Computed values

MgAl2H8, sheet by HSEsol → theoretical band-gap energy 5.77 eV
WS2, atomically thin sheet, biaxial strain ε∥ = +2.4% by HSE06 → theoretical band-gap energy 1.96 eV
rhombohedral ordered Si0.5Ge0.5 [No. 166], -1% (0001) biaxial strain by GFN1-xTB (tight binding) → theoretical band-gap energy 0.00 eV [observed: Si0.5Ge0.5 (alloy, amorphous): optical gap 1.45 eV (film, hydrogenated a-Si,Ge:H, about 50 at.% Ge, glow discharge, Tauc plot)]
monoclinic ordered In0.5Al0.5P0.25As0.75 [No. 8], -2.4% strain along [010], no Poisson relaxation by GLLB-SC → theoretical band-gap energy 1.76 eV
RbAlO2 [Pna21], -3% biaxial strain in the (001) plane by HSE06@PBE → theoretical band-gap energy 5.60 eV
A15 Nb3Sn by PW91 → theoretical band-gap energy 0.00 eV [observed: band gap 0 eV (A15, a metal, no gap)]
orthorhombic WMo2 [No. 69], uniaxially strained by +1% along [001] by LDA → theoretical band-gap energy 0.00 eV
orthorhombic ordered ZnS0.25Se0.75 [No. 25], under an applied pressure of 4 GPa by LDA → theoretical band-gap energy 0.00 eV
monoclinic ordered Ge0.25Si0.75 [No. 10], uniaxially strained by +1% along [100] by GFN1-xTB (tight binding) (remark: doubtful: the gap is so narrow that the bands may be crossed or inverted) → theoretical band-gap energy 0.04 eV
ordered NbSe1.5Te0.5, atomically thin sheet by PBE → theoretical band-gap energy 0.00 eV
orthorhombic ordered Ba0.5Sr0.5Hf0.5Ti0.5O3 [No. 25], -4.5% (001) biaxial strain by B3LYP → theoretical band-gap energy 4.81 eV
tetragonal ScAg4 [No. 87], under an applied pressure of 8 GPa by PBE → theoretical band-gap energy 0.00 eV
trigonal BAsO4 [No. 152], lattice parameters set to BPO4 values by PBE → theoretical band-gap energy 4.13 eV
rhombohedral BiSbSe2Te [No. 160] by revPBE+D3(BJ) → theoretical band-gap energy 0.17 eV [observed: BiSbSe2Te (alloy, R-3m): band gap 0.16 eV (300 K, onset of infrared transmittance)]
CsNiCl3 [P63/mmc], +2.4% uniaxial strain along [0001] by r2SCANh → theoretical band-gap energy 3.68 eV [observed: unstrained CsNiCl3 (P63/mmc): optical gap 3.51 eV (powder, diffuse reflectance)]
trigonal PbGe2C [No. 156], under an applied pressure of 0.5 GPa by rev-vdW-DF2 → theoretical band-gap energy 0.00 eV
wurtzite CdTe [No. 186], under an applied pressure of 1 GPa by PBEsol → theoretical band-gap energy 0.73 eV [observed: CdTe (wurtzite, P63mc): band gap 1.53 eV (nanostructure, micro-photoluminescence)]
monoclinic SiVN2F2 [No. 6] by r2SCAN → theoretical band-gap energy 0.00 eV
B6P3AsSb2 [Pm] by r2SCAN0 → theoretical band-gap energy 1.92 eV
wurtzite GaSb, uniaxially strained by -0.5% along [0001] by PBE → theoretical band-gap energy 0.00 eV [observed: GaSb (P63mc): band gap 0.84 eV (nanostructure, monochromated valence EELS onset)]
tetragonal MgGeO2 [No. 99] by rev-vdW-DF2 → theoretical band-gap energy 1.49 eV
tetragonal MoIrO6 [No. 123], under an applied pressure of 20 GPa by PBEsol → theoretical band-gap energy 0.00 eV
orthorhombic HgAsNI2 [No. 38], under an applied pressure of 3 GPa by rev-vdW-DF2 → theoretical band-gap energy 0.77 eV
Zr3Ge3N8 [R3], on the lattice of Zr3Si3N8 by HSE06@PBE → theoretical band-gap energy 3.41 eV
cubic LaAlO3 [No. 221], -2% (001) biaxial strain by HSE06 → theoretical band-gap energy 4.42 eV [observed: unstrained LaAlO3 (rhombohedral perovskite, R-3c): band gap 5.5 eV (single crystal, 300 K, VUV optical absorption)]
orthorhombic KAuCl2 [No. 38] by PBEsol → theoretical band-gap energy 0.00 eV
monoclinic SrLa2P2Cl2 [No. 9] by HSE06@PBE → theoretical band-gap energy 1.89 eV
β-Cu2P2O7 [No. 12], under an applied pressure of 6 GPa by PBE → theoretical band-gap energy 0.00 eV
In2SeS [P3m1] by r2SCAN+rVV10 → theoretical band-gap energy 0.87 eV
Ge2Si [P3m1], +1.5% uniaxial strain along [11-20], other dimensions held by HSE06@PBE (remark: doubtful: the k-points may have missed a band edge, or a crossing of bands) → theoretical band-gap energy 0.90 eV
hexagonal Li5AgTe3 [No. 189] by HSE06@PBE → theoretical band-gap energy 0.83 eV
CaSn3Se2S2 [P4/mmm], -1% biaxial strain in the (001) plane by PBEsol → theoretical band-gap energy 0.00 eV